* AgCuAuI2Br2 (space group Ama2, #40): PBEsol electronic density of states near the Fermi level (within about 0.4 eV) 0.714 states/eV per atom, ΔE relative to the C2 configuration 8.503 meV/atom
* intermetallic MnCo2Pt4Ni (space group P2/m, #10): PBEsol density 15.97 g/cm3, average nearest-neighbor distance ⟨d_NN⟩ 2.627 Å, lattice constant a 4.537 Å, lattice parameter b 2.685 Å, cell length c 8.817 Å, conventional-cell β 101.7 deg
* Sc2Co3Ir3B4 (scandium cobalt iridium boride) (space group P6/mmm, #191), shear strain of +3.38% between the [1-100] and [0001] directions: PBEsol electronic density of states near the Fermi level (within about 0.4 eV) 0.545 states/eV per atom, maximum atom-resolved spin moment 0.000 μ_B, ΔE vs. the undeformed cell 5.581 meV/atom, shearing stress 4.581 GPa
* C6H6N2O4S (space group Cc, #9), shear strain of +0.75% between the [001] and [010] directions: revM06 computed lowest direct bandgap 5.724 eV
* BaAlGeH (space group P3m1, #156), uniaxial [0001] strain of +1%: PBEsol cell volume per atom 21 Å³/atom; vs experiment: unstrained BaAlGeH (P3m1): volume 21.32 Å³/atom (300 K, diffraction)
* intermetallic LaPt4CuGa2 (space group C2/m, #12), (001) in-plane biaxial strain of -0.75%: BLYP electronic density of states near the Fermi level (within about 0.2 eV) 0.393 states/eV per atom
* CdAl4As2P2S (space group Pm, #6), (001) in-plane biaxial strain of -0.75%: HSE06 cell volume per atom 22 Å³/atom
* Ge2H6O2S (space group Cmcm, #63): LAK harmonic mean of the directional hole effective masses 1.463 m_e
* CaPb2Hf3O9 (calcium lead hafnium oxide) (space group Cmmm, #65): GW (G0W0 from PBE) computed lowest direct bandgap 3.753 eV
* orthorhombic FeTe2: r2SCAN density 8.143 g/cm3, average nearest-neighbor distance ⟨d_NN⟩ 2.552 Å, lattice constant a 5.243 Å, lattice parameter b 6.241 Å, cell length c 3.877 Å, mean bond length between the Te site and its 4 nearest neighbours 2.648 Å; vs experiment: density 8.094 g/cm³ (frohbergite, X-ray), a = 5.29, b = 6.27, c = 3.86 Å (on the paper's own axes)
* AcRuCoO6 (actinium ruthenium cobalt oxide) (space group P312, #149), (10-10) in-plane biaxial strain of -2%: r2SCAN cell length c 5.204 Å, density 6.949 g/cm3, average nearest-neighbor distance ⟨d_NN⟩ 1.941 Å, distance from ruthenium to the closest atom in its first coordination shell 1.918 Å, longest Ru–X distance (X = first-shell neighbor) 1.930 Å, (10-10) out-of-plane strain 1.920 %
* KH2PO3S (space group Cm, #8), (001) in-plane biaxial strain of +3%: LDA conduction-band effective mass 0.44 m_e
* FeZnPb2O6 (iron zinc lead oxide) (space group R3, #146), under uniaxial strain of +3% in the [0001] direction, other dimensions fixed: SOGGA total magnetic moment per atom 0.4 μ_B/atom
* V3Se4Te2 (space group P3m1, #156): r2SCAN+D3(BJ) density 5.878 g/cm3, average nearest-neighbor distance ⟨d_NN⟩ 2.565 Å, lattice constant a 3.415 Å, cell length c 20.24 Å, mean bond length between the V site and its 6 nearest neighbours 2.565 Å
* Sr4Zr3O10 (space group I4/mmm), +2% uniaxial strain along [110]: rigid-ion Morse (force field) cell volume per atom 15 Å³/atom
* In2AlSb3 (indium aluminum antimonide) (space group Imm2, #44): AM05 cell volume per atom 33 Å³/atom
* Cd3N2 (cadmium nitride) (space group P-3m1, #164): r2SCAN cell volume per atom 15 Å³/atom
* KBi2NbO6 (space group R3): LDA conduction-band effective mass 1.35 m_e
* BaCdS2O8 (space group R-3, #148): r2SCAN cell volume per atom 14 Å³/atom
* RbKZnSe (rubidium potassium zinc selenide) (space group F-43m, #216): PBEsol (remark: without LO-TO splitting) highest phonon wavenumber at q = 0 (without LO–TO splitting) 110 cm⁻¹
* C8H7ClO2Ru (space group P-1, #2), pressurized to 2 GPa: PBEsol0 computed bandgap energy 4.7 eV
* BeCdSe2 (beryllium cadmium selenide) (space group I-42d, #122): PET-MAD-S 1.6 (machine-learned potential) single-crystal elastic constant C44 40.65 GPa, Poisson's ratio (Voigt–Reuss–Hill average) 0.286, longitudinal sound velocity v_l (polycrystalline) 4.399 km s⁻¹, S-wave velocity of the polycrystalline material 2.410 km s⁻¹, Debye temperature from elastic constants 284.9 K
* Rb4CsI5 (space group Immm): PET-OMat-S+D3(BJ) (machine-learned potential) heat of formation -1.8 eV per atom
* Li2LaRuO6 (lithium lanthanum ruthenium oxide) (space group Fm-3m, #225): MACE-MPA-0 (machine-learned potential) lowest optical phonon frequency at Γ (imaginary shown as negative) -278.2 cm⁻¹